[HSE06] Ag3PSe4 (100) surface (Pmn2_1), 11.8 Å thick film: surface energy = 0.2 J m⁻²
[r²SCAN] MnAl (manganese aluminum) (Pm-3m), Bi_{Mn}, sublattice concentration 1/16: substitution energy E_sub = 3.9 eV
[HSE06] Ti4SnBiN2 (P-6m2), (11-20) surface, 8.0 Å film: vacuum work function = 3.8 eV
[DD-r2SCANH] AlPO4 (Cmcm): calculated maximum gap around the Fermi energy = 9.583 eV, calculated E_gap (HOMO-LUMO) = 9.583 eV [expt.: AlPO4 (phase not stated): optical gap 8.1 eV]
[optPBE-vdW] HfTeSe4, sheet: calculated maximum gap around the Fermi energy = 1.070 eV, calculated E_gap (HOMO-LUMO) = 1.070 eV
[r²SCAN] Ga3N2P (110) surface (Cmc2_1), 10.2 Å thick film: ionisation energy = 6.0 eV
[r²SCAN] HfNb2C3 (P-3m1), W_{Nb}, sublattice concentration 1/8: substitution energy E_sub = 1.7 eV
[r²SCAN] VPd (100) surface (Pnma), 9.2 Å thick film: near-Fermi-level density of states (DOS, window half-width ≈ 0.2 eV) = 0.791 states/eV per atom, spin polarization P close to the Fermi level = 37.90 %, maximum local spin moment = 2.361 μ_B
[HSE06] KGaPH (P3m1): E_f = -0.5 eV/atom
[PBEsol] Nb8As3P5 (Amm2): calculated E_gap (HOMO-LUMO) = 0.000 eV
[r2SCAN+rVV10] ZnCrAlS4 (Imma), neutral Al_{Zn}, 28-atom host supercell (remark: doubtful: the moment doesn't fit the electron count, so bands are partly filled on this k-mesh): net spin magnetisation per cell = 12.89 μ_B, maximum local spin moment = 3.036 μ_B
[HSE06] MgCu2Zn4 (I4/mmm), In_{Mg}, sublattice concentration 1/4 (remark: doubtful: it includes the strain energy of another functional's geometry): substitution energy E_sub = 0.7 eV
[HSE06] wolframite-type ScNbO4 (P2/c), (110) surface, 3.7 Å film: calculated band gap Eg = 5.0 eV [expt.: bulk ScNbO4 (monoclinic wolframite-type, P2/c): band gap 4.8 eV (powder, UV-vis diffuse reflectance)]
[PBEsol] Co4ZnAl5 (110) surface (P4/mmm), 4.0 Å thick film: vacuum work function = 4.7 eV
[PBEsol] La4SbTe2Se (P2/m): cell volume per atom = 32 Å³/atom
[GAM] Sr2SnO4 (distrontium stannate) (P4_2/ncm), K_{Sr}, sublattice concentration 1/8: net spin magnetisation per cell = 1 μ_B, maximum local spin moment = 0.153 μ_B